compound  space group  system  functional  remark  result  lab value
SnPbTe2  #160  -1.2% strain applied along the [1-100] axis  LDA  -  lowest zone-center optical phonon frequency (negative if imaginary) 49.93 1/cm  -
Si3Ge  #225  same cell size and shape as Ga3Ge  SCAN+rVV10  doubtful: the k-mesh, or the interpolation on it, may be too coarse  density of electronic states g(E) within roughly 0.2 eV on either side of the Fermi level 0.444 states/eV per atom; avg. Fermi velocity v_F 14.30 10⁵ m/s  -
AlGaAs2  #25  -  r2SCAN  -  enthalpy of formation -0.54 eV per atom  -
Zr2HfY  #123  -  HSE06  -  elastic stiffness coefficient c13 60.67 GPa; elastic stiffness coefficient c33 99.10 GPa; elastic stiffness coefficient c44 41.20 GPa; Poisson's ratio (Hill) 0.330; polycrystalline longitudinal elastic wave velocity v_l 3.885 km/s; transverse sound velocity v_t of the polycrystalline aggregate 1.955 km/s  -
Ti6N  #162  +1% isotropic strain within the (0001) plane  MS-PBEl  -  density of electronic states g(E) within roughly 0.2 eV on either side of the Fermi level 0.747 states/eV per atom; energy relative to the unstrained structure 2.631 meV/atom; average in-plane stress (tensile positive) 2.821 GPa  -
NiPd4  #139  +1% strain applied along the [110] axis  PBEsol  -  strain averaged over the two transverse directions -0.393 %  -
AlMg4Ir4B  #12  -  PBEsol  without LO-TO splitting  highest optical phonon frequency at Γ 712 1/cm  -
Pb2CaI6  #12  -  MS0  -  computed bandgap 2.87 eV  -
Mo2Ge  #139  -  r2SCAN  -  computed bandgap 0.00 eV  -
Ru3Sb  P63/mmc  -  SevenNet-0 (machine-learned potential)  -  elastic stiffness coefficient c44 18.53 GPa; Poisson's ratio (Hill) 0.428; polycrystalline longitudinal elastic wave velocity v_l 4.722 km/s; transverse sound velocity v_t of the polycrystalline aggregate 1.673 km/s; Debye temperature Θ_D from the average sound velocity 225.9 K  -
Cu2NiSc3  #65  +1.5% isotropic strain within the (001) plane  AM05  -  density of electronic states g(E) within roughly 0.2 eV on either side of the Fermi level 0.724 states/eV per atom  -
TaCu3S3Te  #160  -  BEEF-vdW  -  computed bandgap 1.64 eV  -
PbSnSSe  P2/m  -  GAM  -  lowest zone-center optical phonon frequency (negative if imaginary) -101.5 1/cm  -
Cd3Se2Te  P3m1  -1.5% biaxial strain in the (0001) plane  SevenNet-0 (machine-learned potential)  -  atomic volume 31.5 Å^3/atom  -
Cs2SnBr4I2  I4/mmm  -  revM11  -  computed bandgap 6.12 eV  Cs2SnBr4I2 (alloy, Fm-3m): band gap = 1.63 eV (film, from diffuse reflectance spectra)
InRb2CsCl6  #146  -  r2SCAN  without LO-TO splitting  highest optical phonon frequency at Γ 270 1/cm  -